boron monoarsenide (P-6m2, hexagonal) by GFN1-xTB (tight binding) -> volume 17.3 Å³ per atom [experimental value: BAs (F-43m): volume 13.63 Å³/atom (diffraction)]
Cs2FBr (P4/mbm) by SevenNet-0 (machine-learned potential) -> volume 37.8 Å³ per atom
Al3As3InP (Pm, monoclinic) by LDA -> volume 22.8 Å³ per atom
NaAuF4 (I4/mcm), +1% biaxial strain in the (110) plane by PBEsol -> volume 14.0 Å³ per atom [experimental value: unstrained NaAuF4 (I4/mcm): volume 13.90 Å³/atom (diffraction)]
hexagonal InGaO3 (P63/mmc), +3% uniaxial strain along [0001] by PBEsol -> volume 11.7 Å³ per atom [experimental value: unstrained InGaO3 (P63/mmc): volume 11.42 Å³/atom (diffraction)]
LuO7Si2Y (C2, monoclinic) by PBE -> volume 13.0 Å³ per atom
C6CrTa5 (Cmmm, orthorhombic) by PBE -> volume 10.9 Å³ per atom
SnCO4 (Cc) by PBEsol -> volume 12.0 Å³ per atom
copper(I) chromite (C2/m, monoclinic) by SevenNet-0 (machine-learned potential) -> volume 11.5 Å³ per atom [experimental value: CuCrO2 (R-3m): volume 10.91 Å³/atom (diffraction)]
SiGe3C4 (P-43m), +2% uniaxial strain along [001] by SevenNet-0 (machine-learned potential) -> volume 11.8 Å³ per atom
Zr2TiN3 (P2/m) by PBEsol -> volume 11.1 Å³ per atom
Lu2CdSe4 (Fd-3m) by PET-OMat-S (machine-learned potential) -> volume 28.2 Å³ per atom